DFT results

With PBE, we obtain for α-ThSi2-type strontium disilicide a heat of formation of -0.36 eV atom⁻¹. When it is measured, the formation enthalpy is -120.9 kJ/mol (298 K, Knudsen effusion mass spectrometry and weight loss).
Calculations on PbSnSeTe (P4/mmm) with PET-MAD-S 1.6 (machine-learned potential) yield a heat of formation of -0.43 eV atom⁻¹.
Calculations on Mo2W2SeTe7 (Pm) (1 + 1 superlattice) with PBE (remark: doubtful) yield a directional harmonic mean hole mass ⟨1/mh*⟩⁻¹ of 0.557 m0.
Calculations on a sheet of PtSe2 (two layers, turned 180°, Se over Se) with SevenNet-0+D3(BJ) (machine-learned potential) yield a binding energy per unit area between the two layers of 0.471 J/m².
With HSE06@PBE, we obtain for a 2D sheet of gallium monosulfide (GaS) (two layers, turned 180°, S over Ga) an IP of 6.45 eV.
Calculations on SnGeTe2 (R3m) (2 + 2 superlattice) with PET-OMat-S (machine-learned potential) yield a volume of 30.8 Å3/atom.
With PET-MAD-S 1.6+D3(BJ) (machine-learned potential), we obtain for Ti2PdPtGeSi (P-4m2) (2 + 2 superlattice) a bulk modulus B0 of 159 GPa.
Calculations on CsRbSnCl6 (cesium rubidium tin chloride) (R-3m) (2 + 2 superlattice) with PET-OMat-S (machine-learned potential) yield a volume of 33.2 Å3/atom.
Calculations on Pt6SbAs (P4/nmm) (2 + 2 superlattice) with rSCAN yield a near-Fermi-level density of states (DOS, window half-width ≈ 0.4 eV) of 0.406 states/eV per atom.
With PW91, we obtain for the Y-Pt-Zn compound YPtZn (I4mm) a volume of 19.6 Å3/atom.
With mBJ, we obtain for tetragonal lead(II) titanate (P4mm) a directional harmonic mean hole mass ⟨1/mh*⟩⁻¹ of 0.704 m0.
Calculations on PdPtAs4 (palladium platinum arsenide) (P-1) (1 + 1 superlattice) with PBEsol yield a bulk modulus B0 of 97 GPa.
Calculations on LaYGe4 (lanthanum yttrium germanide) (P6/mmm) (2 + 2 superlattice) with optB88-vdW yield a near-Fermi-level density of states (DOS, window half-width ≈ 0.4 eV) of 0.522 states/eV per atom.
Calculations on a 2D sheet of tungsten(IV) telluride (WTe2) (two layers, turned 180°, Te over a hollow) with rev-vdW-DF2 yield an IP of 4.96 eV.
With PET-OMat-S (machine-learned potential), we obtain for Ga4SbPAs2 (Pm) (1 + 1 superlattice) a G_VRH of 36.54 GPa and a VRH-averaged elastic modulus E of 90.41 GPa.
With rev-vdW-DF2, we obtain for Re2SSeTe2 (P3m1) a volume of 21.4 Å3/atom.